Formula, Space group, System, Theory, Result, experiment
NbAuSn₂, P6̄2m, -, "the learned potential PET-MAD, at its own relaxed structure and not DFT's", MLIP-relaxed volume 21.12 Å3/atom; formation energy from a machine learning potential at its own optimized geometries -0.062 eV/atom; energy relative to competing phases from a machine-learning potential at its own optimized geometries 83 meV per atom, -
NiPd₆Te, Fm3̄m, -, PBEsol, crystal density 11.51 g/cm³; energy above the lowest-energy combination of other phases 94 meV per atom; D(EF) 1.42 per eV per atom, -
lanthanum fluoride, Pmmn, -, r²SCAN, compression modulus 81 GPa, "LaF3 (tysonite, P-3c1): bulk modulus 104.9 GPa"
MnAlSi₂, P2₁/c, -, r²SCAN, total magnetic moment per atom 0.00 μB/atom, -
Sr₅As₃, C2/m, -, r²SCAN, cell volume per atom 32.4 Å3/atom, -
InSi₂Sb, P4₁2₁2, -, r²SCAN+rVV10, total magnetic moment per atom 0.00 μB/atom, -
InTa₂N₂, I4/mmm, -, r²SCAN, cell volume per atom 13.6 Å3/atom, -
Fe5Ga2Al, I4/mmm, (116) surface, r²SCAN, electron work function 4.50 eV, -
GaAl₃O₆, P1̄, -, HSE06, calculated energy gap 5.78 eV, "GaAl3O6 (alloy, R-3c): band gap 7.88 eV (film, XPS energy-loss onset)"
Hf₂NbO₆, P2₁/c, -, r²SCAN, cell volume per atom 12.2 Å3/atom, -
CaMg₂Te₃, Imm2, nonmagnetic calculation, r²SCAN, crystal density 3.80 g/cm³; cohesive energy 3.23 eV/atom, -
TiMo₆Mn, R3̄m, -, r²SCAN, crystal density 9.24 g/cm³; energy above the lowest-energy combination of other phases 73 meV per atom; cohesive energy 5.23 eV/atom; D(EF) 0.71 per eV per atom, -